Q: What does DFT-PBEsol give for B2 AlCo (Pm-3m)?
A: The atomic volume is 11 Å^3/atom.

Q: What does r2SCAN+rVV10 give for Bi2Au2Ca3 (Cmmm)?
A: The atomic volume is 26 Å^3/atom.

Q: What does HSEsol give for iridarsenite (IrAs2) (P21/c)?
A: The atomic volume is 17 Å^3/atom.
Measurements on it find a volume of 17.34 Å³/atom (diffraction).

Task: estimate the r2SCAN+rVV10 result for In5Sb3S3 (Pmm2).
Answer: atomic volume 32 Å^3/atom